| Compound | Space group | Functional | Remark | Result | lab value |
|---|---|---|---|---|---|
| ZrO2 | Pbca, No. 61 | HSE06 | - | calculated min. direct gap 5.44 eV; calculated fundamental gap including spin–orbit effects 5.44 eV | ZrO2 (monoclinic, P21/c): smallest direct gap = 5.3 eV (electron energy loss spectroscopy); ZrO2 (phase not stated): band gap = 5.8 eV |
| Hf3Mo2Zn | Cmmm | r2SCAN | - | dip position in the reflection spectrum 500 nm; reflectance at the dip minimum 42 % | - |
| La3RhAg | P-1, No. 2 | r2SCAN | - | ρλ product along the least favorable axis 27.7 ×10⁻¹⁶ Ω m² | - |
| Cr2VO6 | Pbcn, No. 60 | r2SCAN+U | - | d_NN(V–O) 1.79 angstrom; d_NN(Cr–O) 1.88 angstrom | - |
| TlBeGaCl4 | P21/m, No. 11 | r2SCAN+rVV10 | - | hole effective mass at 6° from the a axis 0.54 m0; hole eff. mass (6° from ab-plane normal) 2.9 m0; m_h* along b 5.2 m0 | - |
| CaCo2GeAs | I4mm, No. 107 | r2SCAN | - | absolute value of the nuclear quadrupole coupling constant of cobalt 26.2 MHz; highest Co NQR frequency 5.43 MHz; electric field gradient V_zz at Ge 11.3 ×10²¹ V/m²; Ge quadrupolar asymmetry parameter η_Q 0.12; absolute value of the nuclear quadrupole coupling constant of germanium 53.6 MHz; highest Ge NQR frequency 8.92 MHz | - |
| Sc4C2Bi | R-3m, No. 166 | r2SCAN | - | R at λ = 450 nm 36 %; R at λ = 550 nm 43 %; R at λ = 633 nm 45 %; R at λ = 650 nm 44 % | - |
| Sn2SeS3 | R-3m, No. 166 | r2SCAN+rVV10 | - | elastic constant C11 128 GPa; elastic constant C12 31.8 GPa; elastic constant C13 10.5 GPa; elastic constant C33 27.5 GPa; elastic constant C44 8.0 GPa; elastic constant C14 3.3 GPa | - |
| BaLaBi2Se6 | P21/c, No. 14 | r2SCAN shifted to the HSE06 gap+SOC | - | refractive index extrapolated to infinite wavelength 3.57; ε_∞ 12.7; n(589 nm) 4.40; long-wavelength birefringence 0.597; birefringence value (Δn) at λ = 589 nm 1.356; direct absorption edge (α = 1 μm⁻¹) 1.12 eV | - |
| La2Pd4ZnGe3 | P-4m2, No. 115 | r2SCAN | - | DOS at the Fermi level 0.52 per eV per atom | - |
| cubic perovskite RbZnF3 | Pm-3m, No. 221 | r2SCAN | - | Rb 4p orbital occupancy per atom 6.0; centre of gravity of the occupied Rb 4p states with respect to the top of the valence band -7.56 eV; Zn 3d orbital occupancy per atom 10; centre of gravity of the occupied Zn 3d states with respect to the top of the valence band -3.30 eV; F 2p orbital occupancy per atom 5.8; centre of gravity of the occupied F 2p states with respect to the top of the valence band -2.38 eV | - |
| LaCrAl11 | C2/m | r2SCAN | - | volume dependence of the magnetic moment, ∂ln m/∂ln V 1.95; bulk modulus −V(∂P/∂V) 82.8 GPa | - |
| CuIn5 | P4/mmm | r2SCAN | - | volume per atom 23 Å^3/atom | - |
| RbNa2AuO2 | Pnnm, No. 58 | r2SCAN | - | bulk elastic modulus 35 GPa | - |
| Hf2Cu3Ga | Fmmm, No. 69 | r2SCAN | - | R at λ = 450 nm 43 %; R at λ = 550 nm 53 %; R at λ = 633 nm 56 %; R at λ = 650 nm 57 % | - |
| orthorhombic PrNiO3 | - | HSE06 | 4f levels left out | calculated E_gap 0.0 eV | - |
| monoclinic Ba2CoSi2O7 | - | r2SCAN+U | - | O 2p orbital occupancy per atom 5.3; centre of gravity of the occupied O 2p states with respect to the top of the valence band -3.21 eV | - |
| SrCu3Hf4O12 | Im-3 | r2SCAN+U | - | size of the spin moment per copper atom with spin-orbit interaction included 0.70 Bohr magnetons | - |
| La5Se5S2 | C2/m, No. 12 | r2SCAN+rVV10 | - | La 5d orbital occupancy per atom 1.8; La 4f orbital occupancy per atom 0.2; occupied La 4f band center relative to the Fermi level -3.19 eV; Se 4p orbital occupancy per atom 4.6; occupied Se 4p band center relative to the Fermi level -3.74 eV; S 3p orbital occupancy per atom 4.6 | - |
| SrLu2O4 | Cmcm, No. 63 | r2SCAN shifted to the HSE06 gap | - | direct absorption edge (α = 1 μm⁻¹) 5.29 eV; calculated optical absorption onset relative to E_g 0.59 eV; direct absorption edge (α = 10 μm⁻¹) 5.81 eV; α at 589 nm (direct transitions only) 0.00 per μm; ideal solar cell efficiency η (thickness L = 0.5 μm, direct absorption) 0.0 % | - |
| Zr2Cr4Si5 | Ibam | r2SCAN | - | ω_p 1.66 eV; rms electron group velocity at E_F 1.79 ×10⁵ m/s; ρ_0 × λ 34.9 ×10⁻¹⁶ Ω m²; minimum plasma frequency 1.08 eV; highest plasma frequency ω_p in any direction 2.29 eV; resistivity scaling figure of merit ρλ for the best axis 20.5 ×10⁻¹⁶ Ω m² | - |
| Bi5Se8 | F-43m | r2SCAN+rVV10 | - | DOS at E_F with SOC 0.59 per eV per atom | - |
| Ce3Al | Pm-3m | r2SCAN | - | magnetic moment per atom 1.0 μB per atom | - |
| MgTaSn | P4/nmm, No. 129 | r2SCAN | - | DOS at the Fermi level 0.36 per eV per atom | - |